PBE+D3(BJ) predicts that a 2D form of monoclinic HfSn2Se6 [C2/m] (2-layer stack) has an electron affinity of 5.54 eV.
MACE-MPA-0 (machine-learned potential) predicts that a substitutional Se impurity at the As site (SeAs) in monoclinic ordered KMgSb0.5As0.5 [C2/c] (substitution level 1/4) has a substitution energy of -0.95 eV.
MACE-MPA-0+D3(BJ) (machine-learned potential) gives a substitutional In impurity at the W site (InW) in a sheet of WSeTe (substitution level 1/12) a substitution energy of 1.46 eV.
DFT-PBE gives a substitutional Al impurity at the Si site (AlSi) in rhombohedral CdSiH6 [R-3] (substitution level 1/4) a substitution energy of 0.46 eV.
DFT-PBE gives a neutral interstitial Li atom (Li(i)) in monoclinic TiSiN2O [Cc] (30 atoms/cell) a net spin moment of the cell of 1 μB and a largest spin moment on one atom of 0.294 μB.
DFT (LDA) gives a neutral O vacancy (VO) in hexagonal Y2O3 [P6/mmm] (30 atoms/cell) (remark: doubtful: the moment doesn't fit the electron count, so bands are partly filled on this k-mesh) a net spin moment of the cell of 0.538 μB and a largest spin moment on one atom of 0.152 μB.
DFT-PBEsol predicts that monoclinic CaYScTe2Se2 [P2/m] has a highest zone-centre vibration of the computed cell of 251.4 cm⁻¹, an energy of mixing from CaY2Te2Se2 and CaSc2Te2Se2 in the P2/m structure of 6.947 meV/atom and a hole mass (harmonic mean over directions) of 0.263 m_e.
DFT (r2SCAN) gives a (010)-oriented monoclinic TiHf2NbC4 surface [C2/m] (7.9 Å thick film) a work function of 3.66 eV.
DFT-PBEsol predicts that the (10-10) surface of Cr3NiSb4 [P-3m1] (6.8 Å film) has a density of states within about 0.2 eV of the Fermi level of 0.593 states/eV per atom, a spin polarisation near the Fermi level of 32.79 % and a largest spin moment on one atom of 3.130 μB.
rVV10 gives Bi4S3Se3 [Pm] an energy of formation of -0.43 eV/atom.
optB88-vdW gives a (110)-cut slab of Hf2Au (~9 Å thick, outermost Au replaced by Zn) a work function of 3.55 eV.
DFT (LDA) gives the (010) surface of TaWMo [Fmm2] (6.9 Å film) a density of states within about 0.2 eV of the Fermi level of 0.976 states/eV per atom.
HSE06+D3(BJ)-ATM predicts that triclinic Hf2TiVO8 [P-1] has a net moment of 0.08 μB/atom.
DFT-PBE predicts that cubic CuAg3I4 [P-43m] has an energy of formation of -0.33 eV/atom.
PBE+D3 predicts that tetragonal SnO2 [I4/m] has a theoretical band gap of 1.56 eV. Experimentally, SnO2 (rutile, P42/mnm) has a band gap of 3.8 eV (powder, UV-vis-NIR diffuse reflectance).
DFT-PBEsol predicts that the (11-20) surface of Ga2AlAs3 [P3m1] (8.0 Å film) has a mean distance to the nearest neighbour of 2.446 Å, a distance between the film's outermost nuclei of 6.560 Å and a shortest distance between two atoms of 2.431 Å.
DFT (LDA) predicts that a (11-20)-oriented rhombohedral In4NAs3 surface [R3m] (4.1 Å thick film) has a surface energy of 0.41 J/m2.
DFT-PBEsol gives orthorhombic WTi3O8 [C222] (remark: doubtful) a density of states within about 0.4 eV of the Fermi level of 0.507 states/eV per atom and a spin polarisation near the Fermi level of 35.46 %.
r²SCAN+rVV10 predicts that a substitutional P impurity at the S site (PS) in trigonal HfSSe [P-3m1] (12.5% P doping) (remark: doubtful) has a theoretical widest gap near the Fermi level of 0.530 eV.
PBE+D3(BJ) predicts that a 2D form of monoclinic ZrSnS4 [P2/m] (3-layer stack) has an electron affinity of 6.39 eV.
DFT-PBEsol predicts that a (100)-oriented orthorhombic MnCoF4 surface [Cmmm] (10.1 Å thick film) (remark: not the ground state) has a surface energy of 0.47 J/m2.
SCAN predicts that a neutral Ag vacancy (VAg) in chalcopyrite AgGaS2 [I-42d] (vs. pure elements, 32 atoms/cell) (remark: doubtful: it includes the strain energy of another functional's geometry) has a defect formation energy of 1.17 eV.
SevenNet-l3i5+D3(BJ) (machine-learned potential) predicts that ZrGeSi4N8 [P1] has a bulk modulus of 185 GPa.
DFT-PBEsol gives the (010) surface of In2Ga3As5 [Cm] (8.2 Å film) an electron affinity of 3.98 eV.